First-principles data

1. BaPtSn3 [I4mm], neutral antisite platinum on the tin sublattice (Pt_Sn) (9-fold site), 25-atom simulation cell, with respect to the elemental phases: r2SCAN+rVV10+SOC defect formation enthalpy ΔHf 0.10 eV
2. InRhBr6 [C2]: HSE06+D3 electron effective mass 1.85 mₑ
3. Au6AgIn2(100) [P42/mnm], thickness t = 8.9 Å: r²SCAN density of states within about 0.2 eV of the Fermi energy 0.324 states/eV per atom
4. LaCuIn2 [Cmcm]: HISS density of states within about 0.2 eV of the Fermi energy 0.331 states/eV per atom
5. Sr2Sb2Te, (101)-oriented slab, thickness: approx. 12 Å, indexing: ordered cell, substitution: Bi for outermost Sb: r²SCAN IP 2.64 eV
6. MoPt6Ni5, (001) film, about 11 Å thick ({110} on the underlying tetragonal axes), with Pd for the outermost Ni: LDA density of states within about 0.2 eV of the Fermi energy 1.211 states/eV per atom, spin polarization ratio near the Fermi energy -24.54 %, largest local magnetic moment (spin contribution) 0.418 μ_B
7. CsClF2 [R-3m]: DSH calculated maximum bandgap in the neighbourhood of the Fermi energy 9.428 eV, calculated occupied-unoccupied gap 9.428 eV
8. UAs [Pm-3m], neutral As vacancy, 32-atom cell: PBEsol average outward breathing displacement of the defect's nearest neighbours 0.110 angstrom, max. displacement of host atoms 0.125 angstrom
9. CaF2 [Fm-3m], Nb substituting for Ca, 1 in 8: PBEsol calculated maximum bandgap in the neighbourhood of the Fermi energy 6.203 eV, calculated occupied-unoccupied gap 0.000 eV [experimental value: undoped CaF2 (Fm-3m): optical gap = 11.11 eV (single crystal, synchrotron normal-incidence reflectance)]
10. NiCu3 [I4/mmm], neutral antisite copper on the nickel sublattice (Cu_Ni), supercell size: 32 atoms: r²SCAN density of states within about 0.4 eV of the Fermi energy 0.498 states/eV per atom
11. Ca6PdSb2 [P-62m], arsenic atom occupying an antimony lattice site (As_Sb), on 1 of 6 sublattice sites: r²SCAN density of states within about 0.4 eV of the Fermi energy 0.542 states/eV per atom
12. LaNi2SnP(100) [P4/nmm], thickness t = 10.6 Å: HSE06 calculated energy gap 0.00 eV
13. LiMgCl2Br(010) [P21/m], thickness t = 5.6 Å: PET-OMat-S+D3(BJ) (machine-learned potential) E_surf 0.43 J/m²
14. Cs2U2O6BrCl [Pm]: MACE-MPA-0 (machine-learned potential) Hill shear modulus 9.49 GPa, Hill Young's modulus EH 24.76 GPa, frequency of the highest optical mode at Γ in the computed cell 814.8 cm^-1, enthalpy of mixing ΔH_mix from the P21/m end members CsUO3Cl and CsUO3Br 3.034 meV per atom, polycrystalline Poisson's ratio ν (Hill average) 0.305, polycrystalline P-wave velocity 2.524 km/s
15. YRhPtSi2 [I-4m2], neutral antisite silicon on the rhodium sublattice (Si_Rh), supercell size: 25 atoms: r2SCAN+SOC density of states within about 0.4 eV of the Fermi energy 0.433 states/eV per atom
16. BaPdCuGa2 [Cmme], nickel atom occupying a palladium lattice site (Ni_Pd), on 1 of 6 sublattice sites: r²SCAN lattice parameter along the a axis 6.171 angstrom, unit-cell parameter b 6.200 angstrom, cell parameter along the c axis 11.03 angstrom, doped-site bond distance d_avg, averaged over the 4 nearest neighbours 2.396 angstrom, per-atom volume change ΔV/V0 -0.218 %
17. In2Ga2N3As(010) [Cm], thickness t = 8.5 Å: PET-OMat-S (machine-learned potential) E_surf 0.48 J/m²
18. VPt8(110) [I4/mmm], thickness t = 11.7 Å: HSE06 E_vac − EF 5.41 eV
19. HfPd9Sn2 [P4/mmm], bismuth atom occupying a tin lattice site (Bi_Sn), on 1 of 4 sublattice sites: HSE12 density of states within about 0.4 eV of the Fermi energy 0.185 states/eV per atom
20. Sc2Br2Cl [C2/m]: HSE06+D3(BJ) calculated maximum bandgap in the neighbourhood of the Fermi energy 1.175 eV, calculated occupied-unoccupied gap 1.175 eV
21. TlHfS2F(100) [P21/m], thickness t = 15.0 Å: HISS+SOC E_vac − E_CBM 4.28 eV
22. Zr2Ta3Si4(010) [P21/c], thickness t = 13.6 Å: r2SCAN+SOC density of states within about 0.2 eV of the Fermi energy 0.429 states/eV per atom
23. MgLaCuP2(11-20) [P3m1], thickness t = 8.2 Å: r²SCAN IP 3.75 eV
24. AmCl3 (americium(III) chloride) [P63/m], neutral missing americium atom (v_Am), supercell size: 24 atoms: HSE06 (remark: doubtful) density of states within about 0.4 eV of the Fermi energy 0.425 states/eV per atom, spin polarization ratio near the Fermi energy 93.24 %